{"formula": "cubic AgCl4K3", "sg": "Pm-3m", "xc": "PET-OMAD-S (machine-learned potential)", "remark": "doubtful: the cell and its end members may not have kept one structure", "energy of mixing from AgCl and KCl in the Fm-3m structure [meV/atom]": 61.71}
{"formula": "WSi3C4", "sg": "P3m1", "xc": "r²SCAN", "volume [Å³ per atom]": 11.0}
{"formula": "tetragonal AlAs3Ga2", "sg": "I-4m2", "case": "+2.25% uniaxial strain along [100], other dimensions held", "xc": "PBE0", "calculated band gap [eV]": 2.04}
{"formula": "CsCl-type AuMg", "case": "-0.8% uniaxial strain along [001]", "lab value": "unstrained AuMg (Pm-3m): volume = 17.31 Å³/atom (diffraction)", "xc": "EAM (force field)", "volume [Å³ per atom]": 19.1}